TiSn3S4Te4 (C2/m) by PET-OMAD-S (machine-learned potential) → mean atomic volume 26.7 A^3/atom
orthorhombic LiTaO3 (lithium tantalate) (#63) by PBEsol → mean atomic volume 13.9 A^3/atom [lab value: LiTaO3 (R3c): volume 10.56 Å³/atom (diffraction)]
Sn4P3 (R-3m) by PBE → mean atomic volume 23.9 A^3/atom
rock-salt tantalum carbide (#225) by PBEsol → mean atomic volume 10.9 A^3/atom [lab value: volume 11.04 Å³/atom (diffraction)]
cubic CoNi3Al4 (#229) by LDA (remark: doubtful) → mean atomic volume 11.3 A^3/atom
MgZnO2 (Pmn21) by PET-MAD-S 1.6 (machine-learned potential) → mean atomic volume 11.8 A^3/atom
tetragonal SrTiO3 (I4/mcm) by PBEsol → mean atomic volume 11.8 A^3/atom [lab value: volume 11.84 Å³/atom (diffraction)]
hexagonal LuYIr6B4 (#191) by RPBE → mean atomic volume 13.7 A^3/atom
marcasite-type copper diselenide by PBE → mean atomic volume 20.1 A^3/atom [lab value: volume 20.40 Å³/atom (diffraction)]
cubic ordered K0.5Na0.5ZnF3 (#225) by SevenNet-l3i5 (machine-learned potential) → mean atomic volume 13.7 A^3/atom
tetragonal SrHfO3 (I4/mcm) by PBEsol → mean atomic volume 13.5 A^3/atom
orthorhombic GaAl5As6 (#25) by PBEsol → mean atomic volume 22.8 A^3/atom
ZrNbB4 (Pmmm) by PBE → mean atomic volume 9.8 A^3/atom
beta-cobalt by PBE → mean atomic volume 10.9 A^3/atom [lab value: volume 11.13 Å³/atom (diffraction)]
Ru2Si (Pnma) by PBEsol → mean atomic volume 12.9 A^3/atom
orthorhombic FeNiB2 (#31) by PBE → mean atomic volume 7.9 A^3/atom
cubic Zn4SO3 (#221) by PET-OMAD-S (machine-learned potential) → mean atomic volume 11.3 A^3/atom
trigonal TaZrCN (#156) by SevenNet-l3i5 (machine-learned potential) → mean atomic volume 12.3 A^3/atom
CoPdPt2Ge2Si2 (I4mm) by MACE-MPA-0 (machine-learned potential) → mean atomic volume 14.5 A^3/atom
monoclinic InAlS3 (#8) by PBEsol → mean atomic volume 20.7 A^3/atom
tetragonal CoNiAl2 (#123) by PET-OMat-S (machine-learned potential) → mean atomic volume 11.8 A^3/atom
trigonal ordered Ga0.5Al0.5N (#156) by SevenNet-l3i5 (machine-learned potential) → mean atomic volume 11.2 A^3/atom
monoclinic PbGeSi8 (#8) by GFN1-xTB (tight binding) → mean atomic volume 23.9 A^3/atom
cubic CaCr2S4 (#227) by PBE → mean atomic volume 21.0 A^3/atom
orthorhombic Ba2Sr2MoRuO8 (#38) by MACE-MPA-0 (machine-learned potential) → mean atomic volume 15.3 A^3/atom
δ-tungsten mononitride (#187) by PBEsol → mean atomic volume 10.1 A^3/atom [lab value: volume 10.23 Å³/atom (diffraction)]
tetragonal ZnTi4As4Se (#139) by SevenNet-l3i5 (machine-learned potential) → mean atomic volume 20.7 A^3/atom
monoclinic Bi3SbS2Se4 (#8) by r2SCAN+rVV10 → mean atomic volume 27.6 A^3/atom
cubic ordered Mg0.125Zn0.875O (#225) by PBEsol → mean atomic volume 9.7 A^3/atom
PtCuAl4 (P4/mmm) by PBEsol → mean atomic volume 16.4 A^3/atom
Hf3ZrO4S2Te2 (P1) by LDA → mean atomic volume 16.1 A^3/atom
Si3C2Ge (I-4m2) by PET-OMAD-S (machine-learned potential) → mean atomic volume 13.2 A^3/atom